Simulation summary

[DFT (r2SCAN)] Y-Fe compound YFe3 (space group R-3m, #166): E_form = 0.01 eV per atom
[r2SCANh] ZnEu2Ge2OS6 (space group P-42_1m, #113): E_form = -1.46 eV per atom
[r2SCAN+D4] rubidium tin bromide RbSn2Br5 (space group I4/mcm, #140): E_form = -1.16 eV per atom
[hybrid DFT (HSE06)] 2H-WSe2: E_form = -0.63 eV per atom; vs lab value: formation enthalpy -185.3 kJ/mol (298 K)
[r2SCAN+D3] potassium indium selenide KInSe2 (space group C2/c, #15): E_form = -1.11 eV per atom
[HSEsol] Nd2Ti2O7 (space group P21): E_form = -3.54 eV per atom
[r2SCAN+D4] carlinite (Tl2S): E_form = -0.43 eV per atom; vs lab value: Tl2S (R-3): formation enthalpy -97.1 kJ/mol (298 K)
[PBE0] CaB4O7 (space group P2_1/c, #14): E_form = -2.72 eV per atom; vs lab value: formation enthalpy -3360.3 kJ/mol (single crystal, 298 K)
[LAK] PbBrF (space group P4/nmm, #129): E_form = -1.99 eV per atom
[DFT (LDA)] iron aluminum oxide FeAl2O4 (space group Fd-3m, #227): E_form = -2.67 eV per atom; vs lab value: formation enthalpy -470 kcal/mol, or -2.91 eV/atom (298 K)
[hybrid DFT (HSE06)] Re4Si7 (space group Cm): E_form = -0.53 eV per atom
[vdW-DF-cx] gallium chloride GaCl3 (space group C2/m, #12): E_form = -1.22 eV per atom; vs lab value: formation enthalpy -1.36 eV/atom (298 K, thermochemical tables)